DFT results

In the lab, MgTa2O6 (P42/mnm) shows an optical gap of 4.28 eV (at an unstated temperature, from the absorption edge in transmission, on a single crystal). DD-RSH-CAM gives MgTa₂O₆ (magnesium ditantalate) (P4₂/mnm) (+1.5% [110] uniaxial strain) a calculated smallest direct gap of 5.438 eV.
DSH gives LaLiCdAs₂ (P3m1) (biaxially strained by +0.75% in the (0001) plane) a calculated smallest direct gap of 1.583 eV.
rev-vdW-DF2 predicts that TaMo₃Se₆Te₂ (Cm) has a density of states within about 0.4 eV of the Fermi level of 0.384 states/eV per atom.
HSE03 gives SrCa₃MgIn₃ (R3m) (ordering with R3m symmetry, 50% of pairs unlike) a calculated band gap of 0.00 eV.
In the lab, Ac2O3 (P-3m1) shows a volume of 18.16 Å³/atom (diffraction). HSE gives Ac₂O₃ (actinium sesquioxide) (P3̄m1) a volume of 18.2 Å³/atom.
r²SCAN predicts that BAlPSb (P4̄m2) has an elastic Debye temperature of 414.0 K.
rev-vdW-DF2 predicts that PN₂Cl₅ (P1) has a volume of 26.7 Å³/atom.
GGA-PBEsol gives PrMo2Si2C (P4/mmm) (-1.5% biaxial strain in the (001) plane) a density of states within about 0.2 eV of the Fermi level of 0.516 states/eV per atom, an energy relative to the unstrained cell of 10.47 meV/atom and a mean in-plane stress, positive in tension of -7.129 GPa.
HSE predicts that La₃Al₁₅Ge₅O₃₇ (Cc) has a calculated band gap of 4.03 eV.
mBEEF gives Ni2In (Cmcm) a density of states within about 0.2 eV of the Fermi level of 0.718 states/eV per atom and an energy relative to the P63/mmc structure of -20.58 meV/atom.
GGA-PBEsol gives Co₄Ag₃Al (Cm) a reflectance at 589 nm of 65.53 %, a refractive index at 589 nm of 2.517, an extinction coefficient at 589 nm of 4.104, a refractive index at 193 nm of 1.215 and an extinction coefficient at 193 nm of 1.786.
HSE predicts that MnCoPtAu₆ (Cm) has a calculated band gap of 0.00 eV.
r²SCAN gives TiPd₂Ag₄ (C2/m) (-0.5% [010] uniaxial strain) a density of states within about 0.2 eV of the Fermi level of 0.443 states/eV per atom.
OFR2 predicts that MoPtCo (Cmmm) has a density of states within about 0.2 eV of the Fermi level of 1.125 states/eV per atom.
MACE-MPA-0 (machine-learned potential) predicts that HfPt₈ (I4/mmm) has a bulk modulus of 241 GPa.
HSE gives Cu₃NbS₄ (copper niobium sulfide) (P4̄3m) (at the lattice parameters of Cu₃VS₄) a calculated smallest direct gap of 3.113 eV.
r²SCAN+SOC gives Sc2AuAl (P4/mmm) a formation energy of -0.68 eV/atom.
MACE-MPA-0 (machine-learned potential) predicts that LaBiO₂Te (P2₁/m) has a volume of 23.7 Å³/atom.
rVV10 predicts that C₄H₉As₇ (P2₁/m) has a density of 3.064 g/cm³, a mean distance to the nearest neighbour of 1.490 Å, a lattice constant a of 9.565 Å, a lattice constant b of 5.878 Å, a lattice constant c of 11.22 Å and a β of the conventional cell of 92.95 °.
GGA-PBEsol predicts that GaAl₃N₃Sb (Cm) has a density of states within about 0.2 eV of the Fermi level of 0.266 states/eV per atom.
HSEsol predicts that Cs₃K₃Bi₂ (P3m1) has a calculated smallest direct gap of 0.462 eV.
GGA-PBEsol predicts that NiGeF₄ (C2/c) (3 GPa) has a largest spin moment on one atom of 1.651 μB.
In the lab, HfO2 (P21/c) shows a volume of 11.53 Å³/atom (diffraction). GGA-PBEsol gives anatase hafnium(IV) oxide (I4₁/amd) a volume of 13.8 Å³/atom.
r²SCAN predicts that AuIn₂BiSe₂ (I4̄m2) (remark: doubtful: two programs disagree under PBEsol) has a lattice constant c of 18.41 Å.